DFT results

Compound  Symmetry  Case  experimental value  Theory  Remark  V/N [Å^3/atom]
Mg2Zn2S3Se  No. 160  -  -  PET-OMAD-S (machine-learned potential)  -  21.6
Mo3Si4C7  No. 160  at 7.5 GPa  -  PBEsol  -  10.9
RuFeCoGa  P4/nmm  -  -  r²SCAN  -  12.4
CsH5P2O8  No. 2  biaxially strained by +3% in the (100) plane  unstrained CsH5P2O8 (P-1): volume = 12.22 Å³/atom (diffraction)  r²SCAN  -  12.6
Sn3Ge12Si  R3m  +1.6% biaxial strain in the (0001) plane  -  r²SCAN+rVV10  -  25.3
HfSnS4  No. 12  -  -  r²SCAN+D3(BJ)  -  22.8
GaBr2  No. 12  at 6 GPa  -  rev-vdW-DF2  -  25.9
Ni2TlSe2  No. 139  -  volume = 20.28 Å³/atom (diffraction)  PET-OMat-S (machine-learned potential)  doubtful: it relaxed to a cell whose proportions differ from the given one's by over 8%  20.3